Computed values

PBE predicts that Ti$_3$TaAl$_4$ (space group #139) has a bulk modulus of 126 GPa.
r2SCAN predicts that YNb$_4$Fe$_6$Be$_2$ (space group #191) has a total magnetic moment per atom of 0.8 μ_B/atom.
r²SCAN+rVV10 gives Au2P3 (space group C2/m) a shear modulus G of 36 GPa and a Young's modulus E of 96 GPa.
r2SCAN predicts that LiGaSiS$_4$ (space group #82) has a density of 2.59 g/cc, a ΔE vs. competing phases of -2 meV atom⁻¹ and an E$_{coh}$ of 4.00 eV per atom. In the lab, LiGaSiS4 (monoclinic) shows a density of 2.565 g/cm³ (from X-ray cell).
r2SCAN predicts that Li$_3$RuRh (space group #160) has a V/N of 14 Å3/atom.
r2SCAN predicts that MnCo$_2$Ge$_2$ (space group #164) has a total magnetic moment per atom of 0.0 μ_B/atom.
r2SCAN predicts that USbAs (space group #129) has a ΔE$_f$ of -0.8 eV per atom.
r²SCAN+rVV10 gives TaOF3 (space group I4/m) a density of 6.34 g/cc, a ΔE vs. competing phases of 44 meV atom⁻¹ and an E$_{coh}$ of 6.17 eV per atom.
r²SCAN+U predicts that Cs2TlMoF6 (space group Fm-3m) has a V/N of 21 Å3/atom. Experimentally, Cs2TlMoF6 (Fm-3m) has a volume of 20.72 Å³/atom (diffraction).
PBE predicts that TaPt (space group #63) has a density of 18.51 g/cc, a ΔE vs. competing phases of 84 meV atom⁻¹, an E$_{coh}$ of 7.39 eV per atom and a N(E$_F$) of 1.00 per eV per atom.
r²SCAN+U+rVV10 gives Cs$_3$CoO$_3$I (space group #4) a maximum local magnetic moment of 2.85 μ_B, a J$_s$ of 0.00 T and a lowest energy among non-FM spin configurations, referenced to FM of -235.2 meV per magnetic atom.
r²SCAN+rVV10 gives Cs$_4$Au$_2$O (space group #51) a total magnetic moment per atom of 0.0 μ_B/atom.
r2SCAN gives Cr$_5$BeB$_4$ (space group #83) a bulk modulus of 298 GPa.
r²SCAN+rVV10 predicts that ThPbBi (space group P4/nmm) has a V/N of 31 Å3/atom.
PBE predicts that Ruddlesden–Popper Na$_2$La$_2$Ti$_3$O$_{10}$ has a density of 4.83 g/cc, a ΔE vs. competing phases of 10 meV atom⁻¹ and an E$_{coh}$ of 6.40 eV per atom.
r²SCAN+U+rVV10 gives Cs$_2$LiMn$_3$Cl$_{12}$ (space group #12) a maximum local magnetic moment of 3.81 μ_B, a J$_s$ of 0.29 T and a lowest energy among non-FM spin configurations, referenced to FM of 34 meV per magnetic atom.
r2SCAN gives quaternary Heusler CrFeCoGa a V/N of 12 Å3/atom.
HSE06 gives CsH$_7$ (space group #198) a theoretical E$_g$ (direct) of 4.36 eV.
r²SCAN+U gives Na$_2$MnGeO$_4$ (space group #7) a total magnetic moment per atom of 0.0 μ_B/atom.
optB86b-vdW predicts that NaErTe$_2$ (space group #166) has a V/N of 31 Å3/atom.
r2SCAN gives BaVS$_3$ (space group #15) a density of 4.05 g/cc and an E$_{coh}$ of 4.64 eV per atom. In experiments on BaVS3 (hexagonal, P63/mmc), the density is 4.28 g/cm³ (X-ray diffraction).
r2SCAN predicts that Rb$_2$LiScSb$_2$ (space group #49) has a total magnetic moment per atom of 0.0 μ_B/atom.
r²SCAN+U predicts that MgCoMnF$_6$ (space group #12) has a ΔE$_f$ of -3.0 eV per atom.
r2SCAN predicts that Cs$_2$Hg$_3$Te$_2$O$_{10}$ (space group #2) has a V/N of 20 Å3/atom.
PBE predicts that Hf$_7$Ni$_6$Sn$_7$ (space group #38) has a density of 10.38 g/cc, a ΔE vs. competing phases of 45 meV atom⁻¹, an E$_{coh}$ of 5.33 eV per atom and a N(E$_F$) of 0.14 per eV per atom.
vdW-DF-cx predicts that SmSCl (space group #59) has a ΔE$_f$ of -2.3 eV per atom.
rev-vdW-DF2 gives Cs2Ta3I6Cl3 (space group R-3) a total magnetic moment per atom of 0.0 μ_B/atom.
r²SCAN+rVV10 gives CsTlAg$_2$Se$_2$ (space group #11) a total magnetic moment per atom of 0.0 μ_B/atom.
PBE predicts that Na$_5$LiAs$_2$ (space group #51) has a V/N of 24 Å3/atom.
r2SCAN gives La$_2$MnO$_2$Se$_2$ (space group #72) a total magnetic moment per atom of 0.0 μ_B/atom.
r2SCAN gives PbZr$_5$Te$_3$Se (space group #156) a Young's modulus E of 134 GPa.
PBE predicts that RbPr$_2$CuSe$_4$ (space group #63) (remark: 4f moments left out) has a total magnetic moment per atom of 0.0 μ_B/atom.